Computed values

According to GGA-PBE, Pb<sub>2</sub>RbPBr<sub>2</sub> (P-6m2, hexagonal) has a cell parameter a of 4.301 angstrom, a unit-cell edge length c of 12.55 angstrom, a mass density of 5.705 g/cc, a mean nearest-neighbour distance of 3.190 angstrom, a shortest Br–X distance (X in the first shell) of 3.379 angstrom and a longest center-to-vertex distance in the Br coordination polyhedron of 3.384 angstrom.

According to r2SCAN meta-GGA, TiMg<sub>2</sub>SiO<sub>6</sub> (Cm, monoclinic) (on the lattice of Mg2SiGeO6) (remark: doubtful) has an average electron effective mass of 1.76 m_e.

At the GGA-PBE level, gallium(III) sulfide (R-3c, rhombohedral) shows a minimum optical phonon frequency ω<sub>min</sub> at the Γ point (imaginary modes negative) of 67.35 1/cm.

At the PBE+U level, CrCdLi<sub>2</sub>F<sub>7</sub> (Ima2, orthorhombic) shows a cell parameter a of 11.16 angstrom, a lattice constant b of 6.973 angstrom and a unit-cell edge length c of 7.720 angstrom.

At the PET-OMAD-S (machine-learned potential) level, Ga3N2P (P3m1) (+1.2% biaxial strain in the (0001) plane) shows a cell volume per atom of 14 Å^3/atom.

At the r2SCAN meta-GGA level, a sheet of Hf2TeSeS2 shows an ionization energy of 5.8 eV.

According to MACE-MPA-0 (machine-learned potential), Sc<sub>2</sub>LuTiO<sub>6</sub> (R32, rhombohedral) has a formation energy from the elements of -3.3 eV per atom.

At the r2SCAN+D3(BJ) level, alpha-Bi<sub>2</sub>SeO<sub>5</sub> (Aem2, orthorhombic) (-1.5% biaxial strain in the (100) plane) shows a cell parameter a of 11.48 angstrom, a lattice constant b of 16.03 angstrom, a unit-cell edge length c of 5.400 angstrom, a mass density of 7.709 g/cc, a mean nearest-neighbour distance of 1.931 angstrom and a shortest O–X distance (X in the first shell) of 1.704 angstrom. As measured, Bi2SeO5 (Aem2) has a = 11.425, b = 16.244, c = 5.487 Å (293 K, diffraction, on the paper's own axes).